[PBEsol+DMFT] TaV2Ni6Zn3 intermetallic (space group Cmmm): largest lasting moment of a d shell in the paramagnet = 0.339 μB, largest instantaneous moment of a d shell = 1.919 μB, mass enhancement of the quasiparticles = 1.366
[SCAN0] arsenopyrite-type FeAsSe: computed band gap = 1.9 eV [experimental value: band gap 0.6 eV (Arrhenius slope of resistivity)]
[r²SCAN+D3(BJ)] Sb3Ga3N5As (space group P3m1), +1% biaxial strain in the (0001) plane, other dimensions held: density of states within about 0.4 eV of the Fermi level = 0.212 states/eV per atom, energy relative to the unstrained cell = 2.457 meV/atom, mean in-plane stress, positive in tension = 2.509 GPa
[PET-OMAD-S (machine-learned potential)] Ti2VMo2 intermetallic (space group R-3m), at 2 GPa: volume = 15 Å³/atom
[DFT-LDA] PtGeS (space group Pca2_1): hole mass (harmonic mean over directions) = 0.376 m_e
[r²SCAN] Fe9Co2Ni intermetallic (space group P4/mmm): lattice constant a = 4.031 Å, lattice constant c = 8.504 Å, density = 8.163 g/cm³, mean distance to the nearest neighbour = 2.456 Å
[r²SCAN-L] SrAg2Te2 (space group I4/mmm): electron effective mass = 0.25 m_e
[r²SCAN] YGa intermetallic (space group Cmcm), +1% uniaxial strain along [100]: longest distance from Ga to its first shell of neighbours = 2.599 Å, mean transverse strain = -0.272 %
[rev-vdW-DF2] ZrAs2O6F2 (space group P-3m1), -2.4% uniaxial strain along [0001]: energy relative to the unstrained cell = 0.699 meV/atom, uniaxial stress, positive in tension = -0.212 GPa
[HSE] Ga3B5N6Sb2 (space group Pm), on the lattice of Al3B5N6Sb2: computed band gap = 0.0 eV
[r²SCAN] MgZrN2 (magnesium zirconium nitride) (space group P3m1): electron effective mass = 0.84 m_e
[vdW-DF2] L21 NbCo2Al, -0.5% uniaxial strain along [001]: magnetic moment = 0.5 μB/atom [experimental value: unstrained NbCo2Al (Fm-3m): saturation moment per atom 0.338 μB (at 4.2 or 5 K)]
[HISS] Cr2VNb2N5 (chromium vanadium niobium nitride) (space group P1), Cm order: computed band gap = 0.0 eV
[GGA-PBEsol] VNbWRu3 intermetallic (space group P4mm), +1.6% biaxial strain in the (001) plane: computed band gap = 0.0 eV
[revTPSS] Nb3Ni2 intermetallic (space group P6_3/mmc), on the lattice of Nb3Pt2: density of states within about 0.2 eV of the Fermi level = 1.438 states/eV per atom
[r²SCAN] ordered Hg0.2Mg0.8Se0.4Te0.6 (space group R3m), +1.6% uniaxial strain along [11-20]: volume = 31 Å³/atom
[GGA-PBEsol] Sc6S2OSe6 (space group Imm2): computed band gap = 2.2 eV
[PBEsol+D3(BJ)] Rb2Al2As2O (space group C2/m): volume = 22 Å³/atom
[MACE-MPA-0 (machine-learned potential)] Y4CuSeS2 (space group P2/m): bulk modulus = 73 GPa
[rVV10] LaHI2 (space group R3m): volume = 30 Å³/atom
[HSE] AgIrS2 (silver iridium sulfide) (space group P-3m1): density = 8.608 g/cm³, mean distance to the nearest neighbour = 2.504 Å, lattice constant a = 3.615 Å, lattice constant c = 6.208 Å, mean distance from the Ag site to its 8 nearest neighbours = 2.914 Å
[GGA-PBEsol] VPb2 intermetallic (space group Fddd): computed band gap = 0.0 eV
[MACE-MPA-0+D3(BJ) (machine-learned potential)] Cs3BiBr6 (cesium bismuth bromide) (space group Fm-3m): volume = 47 Å³/atom
[r²SCAN] Sc5HfLi4 (space group P4/mmm): density = 3.292 g/cm³, mean distance to the nearest neighbour = 3.046 Å, lattice constant a = 3.333 Å, lattice constant c = 19.57 Å, mean distance from the Li site to its 8 nearest neighbours = 3.043 Å
[SevenNet-0 (machine-learned potential)] Ni9ZnAs2 (space group P4/mmm): elastic constant C44 = 37.42 GPa, Poisson's ratio (Hill average) = 0.398, longitudinal speed of sound in a polycrystal = 4.794 km/s, transverse speed of sound in a polycrystal = 1.972 km/s, elastic Debye temperature = 295.1 K
[GGA-PBEsol] Nb2Fe3Co (space group P63/mmc): formation energy = -0.2 eV/atom
[r²SCAN] TiPt2Al5 (space group I4/mmm), +1.2% uniaxial strain along [100]: lattice constant c = 14.80 Å, density = 7.813 g/cm³, mean distance to the nearest neighbour = 2.594 Å, shortest distance from Pt to its first shell of neighbours = 2.513 Å, longest distance from Pt to its first shell of neighbours = 2.904 Å, mean transverse strain = -0.285 %
[SevenNet-0 (machine-learned potential)] Ni2SbPO8 (space group Imm2): lowest optical phonon at the zone centre (negative if imaginary) = -235.4 cm⁻¹
[HSE] chalcopyrite AgGaSe2 (space group I-42d), +0.75% shear strain between [110] and [001]: computed band gap = 1.4 eV [experimental value: unstrained AgGaSe2 (chalcopyrite, I-42d): band gap 1.83 eV (300 K)]
[r²SCAN+D3(BJ)] SrAl2P2 (strontium aluminum phosphide) (space group P6_3/mmc): formation energy = -0.9 eV/atom
[PBEsol+D3(BJ)] Ca2SnO4 (calcium tin oxide) (space group Pbam), +1.5% biaxial strain in the (010) plane: volume = 13 Å³/atom [experimental value: unstrained Ca2SnO4 (Pbam): volume 13.02 Å³/atom (diffraction)]
[GGA-PBEsol] CoMn intermetallic (space group P3m1), +1.2% biaxial strain in the (10-10) plane: volume = 10 Å³/atom